PET-MAD-S 1.6 (machine-learned potential) predicts that the Sn3GaPt2Ca2 (010) surface [No. 8] (4.4 Å thick film) has a surface energy of 1.0 J/m².
PBEsol gives the Al_Si defect (site 7 of 8) in Ni6CoRuSi8 [No. 6] (1 out of 16) a substitution energy of 0.3 eV.
r2SCAN+rVV10 gives the Li_Mo defect in 2H-molybdenum diselenide (1 out of 8) an a-axis length of 3.331 angstrom, a cell length c of 13.04 angstrom, a ⟨d⟩ from the doped site to its 6 NNs of 2.589 angstrom and a per-atom volume change ΔV/V0 of 1.104 %.
LDA predicts that the Ga_C defect in PtK2C6N6 [No. 162] (1 out of 18) has a calculated largest gap near EF of 2.685 eV and a calculated HOMO-LUMO gap of 0.244 eV.
SevenNet-0+D3(BJ) (machine-learned potential) predicts that the S_N defect (next to 4 Hf) in Hf2CuLaN4 [No. 63] (1 out of 16) has a substitution energy of 0.1 eV.
AM05 predicts that the neutral Li_i defect in rubidium metaarsenite (RbAsO2) [No. 57] (32-atom cell, μi = μi(pure element)) (remark: doubtful: it includes the strain energy of another functional's geometry) has a defect formation energy of 0.8 eV.
PBEsol predicts that a neutral N vacancy (site 2 of 8) in GaAl4B3N8 [Cm] (32-atom cell, from the pure elements) has a defect formation energy of 4.8 eV.
HSE06 predicts that the neutral Va_O defect in hexagonal silver nickelate [No. 194] (supercell of 32 atoms) (remark: doubtful: the cells may differ in a second way, such as a distortion that only some of them made, so their differences needn't come from the stated change) has a maximum atom-resolved spin moment of 1.703 μB.
HSE12s predicts that an ultrathin sheet of Au2SnF8 has a calculated largest gap near EF of 3.528 eV and a calculated HOMO-LUMO gap of 3.528 eV.
LDA predicts that the neutral Va_Ti defect in Al2Ru4TaTi [No. 123] (supercell of 32 atoms) has an average DOS within approximately ±0.4 eV of the Fermi level of 0.665 states/eV per atom.
PBEsol predicts that RuVMoZr3Si3 [No. 6] has a net magnetization of 0.1 Bohr magnetons per atom.
HISS predicts that Y2Sc2GaN5 [R-3m] has a calculated largest gap near EF of 1.850 eV and a calculated HOMO-LUMO gap of 1.850 eV.
HSE06 predicts that NbZrN [No. 129] has an average DOS within approximately ±0.2 eV of the Fermi level of 0.368 states/eV per atom.
SevenNet-0 (machine-learned potential) gives Sn2Pb2S3Se [No. 166] a bulk modulus of 50 GPa.
TPSS gives PoSbBr [P3m1] (remark: doubtful: the gap is so narrow that the bands may be inverted) an electron band mass of 0.10 m0.
PET-OMat-S (machine-learned potential) gives the neutral Ti_Ge defect in PtTi6Ge2 [No. 189] (27-atom cell, μi = μi(pure element)) a defect formation energy of 2.3 eV.
PBEsol+D3(BJ) gives the (11-20) surface of RbNaHg2Br6 [R-3] (10.7 Å film) an electron affinity of 4.0 eV.
HSE06+D3(BJ) predicts that HfV2SnS8 [Pm] has a maximum atom-resolved spin moment of 1.133 μB.
PBEsol+DMFT gives Al6Ni3Co2Ru [No. 107] a maximum PM-phase persistent d-shell moment of 0.336 μB and a largest equal-time local magnetic moment of any d shell of 1.350 μB.
vdW-DF-C09 gives the (001) surface of MgTl2Cl4 [C2/m] (15.1 Å film) an electron affinity of 2.6 eV.
r2SCAN predicts that the RuCr8 (110) surface [No. 139] (6.0 Å thick film) (remark: doubtful) has a spin polarization around the Fermi energy of -33.32 % and a maximum atom-resolved spin moment of 2.866 μB.
mBEEF gives the neutral Au_i defect in Ga3InAu4Sr2 [No. 115] (30-atom cell, μi = μi(pure element)) (remark: doubtful: it includes the strain energy of another functional's geometry) a defect formation energy of 0.8 eV.
HSE06 gives the BiNiSe (001) surface [No. 198] (9.2 Å thick film) (remark: doubtful: it includes the strain energy of another functional's geometry) a surface energy of 0.4 J/m².
MACE-MPA-0 (machine-learned potential) gives Ti6C3SO [C2] an E_f of -1.3 eV atom⁻¹.
PET-OMAD-S (machine-learned potential) predicts that Hg4MgSTe4 [No. 119] has an average volume per atom of 32 Å³/atom.
HSE06 gives the Au_Ag defect in Ag3NaS2 [No. 227] (1 out of 12) an a-axis length of 12.53 angstrom, a ⟨d⟩ from the doped site to its 2 NNs of 2.347 angstrom and a per-atom volume change ΔV/V0 of 0.305 %.
PBEsol predicts that the Se_I defect in AuSr4N2I [No. 166] (1 out of 4) (remark: doubtful: the moment doesn't fit the electron count, so bands are partly filled on this k-mesh) has a calculated largest gap near EF of 0.566 eV and a calculated HOMO-LUMO gap of 0.000 eV.
r2SCAN gives Li substituting for Cd in Rb2SrCdAs2 [P-4m2] (1 in 4) an a-axis length of 4.996 angstrom, a cell length c of 8.166 angstrom, a ⟨d⟩ from the doped site to its 4 NNs of 3.048 angstrom and a per-atom volume change ΔV/V0 of 0.945 %.
PBEsol gives IrAl7Pd8 [No. 1] (distant dopant pair) (remark: doubtful: the average over energy may be far from the value at the Fermi level itself, and can even change the other way) an average DOS within approximately ±0.4 eV of the Fermi level of 0.409 states/eV per atom.
PBEsol gives the L12 Ir3Ti (311) surface (3.5 Å thick film) a surface energy of 3.4 J/m².
PBEsol gives ZnAs2 [P43212] a calculated largest gap near EF of 0.962 eV and a calculated HOMO-LUMO gap of 0.962 eV. As measured, ZnAs2 (monoclinic, P21/c) has a band gap of 1.05 eV (exciton optical spectroscopy).
r2SCAN gives the Ti3Sb (111) surface [No. 221] (11.8 Å thick film) (remark: doubtful: it includes the strain energy of another functional's geometry) a surface energy of 1.4 J/m².